First-principles data

| crystal | symmetry | case | functional | remark | result | experiment |
|---|---|---|---|---|---|---|
| Hg$_3$CdMgS$_5$ | No. 160 | (11$\bar{2}$0) face, 8.3 Å thick | DFT (r2SCAN) | - | conduction band minimum below the vacuum level 4.49 eV | - |
| Heusler InPt$_2$Sc | - | (110) face, 9.2 Å thick | r2SCAN+SOC | - | computed energy gap 0.00 eV | - |
| spinel ZnGa2O4 | Fd-3m | Ge substituting for Zn, 1 in 4 | DFT (r2SCAN) | - | computed largest eigenvalue gap in the neighborhood of the Fermi level 1.445 eV; computed HOMO-LUMO gap 0.998 eV | - |
| Ir2NiGe4 | - | (001) film, about 11 Å thick (on the ordered crystal's own axes), with Ru for the outermost Ir | HISS | - | density of states N(E) averaged over approximately E$_F$ ± 0.2 eV 0.379 states/eV per atom | - |
| CuWTi$_2$ | No. 123 | - | DFT (PBEsol) | - | mean atomic volume 14.8 Å³ per atom | - |
| SnCu$_2$Te$_2$S | No. 9 | - | DFT (PBEsol) | - | mass per unit volume 5.948 g/cm3; average nearest-neighbor distance 2.393 Å; lattice constant a 7.108 Å; lattice constant b 12.43 Å; unit cell dimension c 7.152 Å; ∠(a, c) of the conventional cell 109.5 deg | - |
| CsLiI2 | P4/nmm | (001) surface, 10.5 Å film | evGW0@PBEsol | - | computed min. direct gap 6.508 eV | - |
| In$_2$PSb | No. 1 | neutral P-on-Sb antisite (P$_{\mathrm{Sb}}$) (site 2 of 2), 36 atoms per supercell | hybrid DFT (HSE06) | - | computed largest eigenvalue gap in the neighborhood of the Fermi level 0.503 eV; computed HOMO-LUMO gap 0.503 eV | - |
| CuPd$_3$Pt$_2$ | No. 123 | (110) face, 7.8 Å thick | vdW-DF3-opt2 | - | density of states N(E) averaged over approximately E$_F$ ± 0.2 eV 1.507 states/eV per atom | - |
| Al$_5$Nb$_3$ | No. 123 | Ge-on-Al substitution (Ge$_{\mathrm{Al}}$) (next to 6 Al and 6 Nb), 1 in every 20 substituted | WC | - | density of states N(E) averaged over approximately E$_F$ ± 0.4 eV 0.470 states/eV per atom | - |
| nickel(II) tungstate | No. 13 | - | r2SCAN+rVV10 | not the ground state | maximum spin magnetic moment on a single atom 1.671 μB | ordered moment = 2.25 μB (for Ni, by neutron diffraction, on a single crystal) |
| beta-V2O5 | P21/m | Br substituting for O (site 5 of 5), 1 in 20 | DFT (r2SCAN) | doubtful: differences from other cells or methods may come from unequal k-meshes, smearings or other settings | maximum spin magnetic moment on a single atom 0.236 μB | - |
| Ir$_2$Sc$_2$O$_7$ | No. 227 | - | r2SCAN+D3(BJ)-ATM | - | density of states N(E) averaged over approximately E$_F$ ± 0.4 eV 0.474 states/eV per atom | - |
| Y2PtAg | P4/mmm | - | hybrid DFT (HSE06) | - | computed energy gap 0.00 eV | - |
| OsClBr$_3$ | No. 9 | - | HISS | - | computed largest eigenvalue gap in the neighborhood of the Fermi level 1.645 eV; computed HOMO-LUMO gap 1.645 eV; maximum spin magnetic moment on a single atom 1.355 μB | - |
| Zr$_2$Zn$_2$AgCu$_3$Se$_8$ | No. 5 | - | DFT (PBEsol) | - | mass per unit volume 5.636 g/cm3; average nearest-neighbor distance 2.427 Å; lattice constant a 8.182 Å; lattice constant b 11.09 Å; unit cell dimension c 8.085 Å; ∠(a, c) of the conventional cell 92.88 deg | - |